Computed values

monoclinic Ge₆S₃Se₂Te [Cm], ε_biax = +2.4% in the (001) plane, all other strains zero by HSE -> calculated E_g (direct) 0.621 eV
monoclinic InYSe₂ [C2/c] by MACE-MPA-0 (machine-learned potential) -> atomic volume 26.5 Å³/atom
Ba2Ir3O8 [C2/m], +2.4% biaxial strain in the (001) plane by r²SCAN -> atomic volume 15.6 Å³/atom
EuAgGa3 [I4mm] by SCAN+rVV10 (remark: not the ground state) -> atomic volume 19.9 Å³/atom
monoclinic RhSeSO₈ [Cm], pressurized to 8 GPa by HSE06+D3(BJ) -> magnetic moment 0.09 Bohr magnetons per atom
orthorhombic Nb₃Ru₅Ni₄ [Pmmm], ε_biax = -2% in the (100) plane by WC -> density of states within about 0.4 eV of the Fermi energy 0.842 states/eV per atom
rhombohedral LiSmSe₂ [R3̄m] by PET-OMat-S (machine-learned potential) -> atomic volume 24.4 Å³/atom
MgCd3SSe3 [P3m1], -1.5% biaxial strain in the (0001) plane by r²SCANh -> calculated bandgap 2.04 eV
wurtz-stannite Cu₂ZnSiS₄, +1.5% strain applied along the [001] axis by MACE-MPA-0 (machine-learned potential) -> atomic volume 18.6 Å³/atom; vs observed: unstrained Cu2ZnSiS4 (Pmn21): volume 18.26 Å³/atom (296 K, diffraction)
rhombohedral BaNa₆As [R3̄m] by WC -> density of states within about 0.2 eV of the Fermi energy 0.452 states/eV per atom
monoclinic Ca₂LuAgTe₄ [P2/m] by PET-MAD-S 1.6 (machine-learned potential) -> lowest optical phonon frequency at Γ (imaginary shown as negative) 28.65 cm^-1
rhombohedral Al₆Si₅ [R3̄c], +2% strain applied along the [0001] axis by QSGW -> calculated bandgap 0.91 eV